Compound; Symmetry; Case; Method; Remark; Volume per atom [Å³/atom]; measured
tungsten trioxide (WO3); Pbcm, No. 57; uniaxial [100] strain of +1.5%; DFT (r2SCAN); -; 14.0; unstrained WO3 (P21/c): volume 13.24 Å³/atom (diffraction)
CaCu4As2; R-3m, No. 166; -; DFT (r2SCAN); -; 15.9; -
Ta4WC2N3; P3m1; -; DFT (PBEsol); -; 10.7; -
α-Ti; P63/mmc; -; HISS; -; 17.1; volume 17.64 Å³/atom (diffraction)
Cd3Sc3As3SeS2; Cm; -; DFT (PBEsol); -; 26.6; -
ScInGa2N4; C2/m; -; DFT (r2SCAN); -; 10.7; -
Zr2TiMo3N6; P312; -; DFT (LDA); -; 10.3; -
Fe4Cu5; I4/mmm, No. 139; -; hybrid DFT (HSE06); doubtful: it relaxed to a cell whose proportions differ from the given one's by over 8%; 12.5; -
ordered Na1.5Li0.5SrO2; Cm, No. 8; -; MACE-MPA-0+D3(BJ) (machine-learned potential); -; 14.6; -
Ba3ZnN2O; P4/mmm, No. 123; -; revM06; -; 22.4; -
TaW5; P-3m1, No. 164; -; DFT (PBEsol); -; 16.0; -
Mo2GaC MAX phase; P63/mmc; -; DFT (r2SCAN); -; 13.2; -
AlB2PAs2; Imm2, No. 44; uniaxial [010] strain of -2%; DFT (r2SCAN); -; 15.6; -
BaO3; Aea2; -; hybrid DFT (HSE06); -; 17.0; -
Hg3Ga3Te2SeI3; P31m, No. 157; -; rVV10; -; 33.2; -
In4NP2As; Cm, No. 8; -; mBEEF; -; 23.6; -
CsKAuP; P21/m, No. 11; -; PET-OMat-S (machine-learned potential); -; 33.4; -
TlSnGaF6; P3; -; PET-MAD-S 1.6 (machine-learned potential); -; 16.6; -
MoRuNi2; I-4m2; -; DFT (PBEsol); -; 12.3; -
Ta6C5; C2/m, No. 12; -; vdW-DF3-opt2; -; 11.9; -
CoCuSn2; P-3m1; -; MACE-MPA-0 (machine-learned potential); -; 18.0; -
Ru3WO8; Immm, No. 71; -; r²SCAN+D3(BJ); -; 10.7; -
MgRh2NiC; P4/mmm, No. 123; biaxial ε∥ = -0.8%, (110) plane; MACE-MPA-0 (machine-learned potential); -; 12.3; -
YRhH6; R-3m, No. 166; -; PET-OMAD-S (machine-learned potential); -; 7.9; -
CsInCl2; R-3m; -; PET-MAD-S 1.6 (machine-learned potential); -; 37.2; -
Heusler MgNi2In; -; -; TM; -; 14.1; -
TiW5Sb2; P-4m2, No. 115; -; optB86b-vdW; -; 16.6; -
Y3SeS2F3; R32; -; SevenNet-l3i5 (machine-learned potential); -; 17.5; -
Ba2PdO4; Cmmm, No. 65; -; MACE-MPA-0 (machine-learned potential); -; 20.2; -
ordered Ga0.2Al0.8P0.2As0.8; Imm2, No. 44; under 6 GPa; DFT (LDA); -; 20.4; -
In3GaAl2Sb6; P3m1; -; DFT (r2SCAN); -; 32.2; -
ScCuS2; R3m; -; MACE-MPA-0 (machine-learned potential); -; 18.9; ScCuS2 (P3m1): volume 18.40 Å³/atom (diffraction)